[r²SCAN] intermetallic HfTiMnIn in P4mm: volume = 18 Å³/atom
[r²SCAN] intermetallic CrNi3Pd12 in P4/mmm: volume = 14 Å³/atom
[r²SCAN] intermetallic La3RuIn in P6_3/mmc: volume = 30 Å³/atom
[r²SCAN] scandium vanadium gold nitride (Sc2VAuN) in P4/mmm: volume = 16 Å³/atom
[r²SCAN+rVV10] ammonium tin tribromide in P2_1: volume = 19 Å³/atom
[r²SCAN] lanthanum palladium gallium silicide (La2Pd4Ga3Si) in P-4m2: volume = 19 Å³/atom
[r²SCAN] MgTi in P4/nmm: volume = 19 Å³/atom
[r²SCAN] intermetallic Nb2MoRu in Fm-3m: volume = 16 Å³/atom
[r²SCAN] lithium gallium arsenide (Li3GaAs2) in Ibam: volume = 18 Å³/atom
[r²SCAN] intermetallic Sc4Mg5Zr in P4/mmm: volume = 23 Å³/atom
[r²SCAN+rVV10] thallium silver uranium selenide (Tl2Ag2USe4) in C2/m: volume = 26 Å³/atom [experiment: volume = 25.67 Å³/atom (100 K, diffraction)]
[r²SCAN+rVV10] NaIn2PaTe4 in P2/m: volume = 33 Å³/atom
[r²SCAN] Co4IrAl5 in P4/mmm: volume = 12 Å³/atom
[r²SCAN+U] potassium zinc nickel fluoride (K2ZnNiF6) in Fm-3m: volume = 13 Å³/atom
[r²SCAN] holmium titanium silicide (Ho2Ti3Si4) in P4_12_12: volume = 18 Å³/atom [experiment: volume = 17.26 Å³/atom (diffraction)]
[r²SCAN] RuNb3(PO4)6 in R3: volume = 14 Å³/atom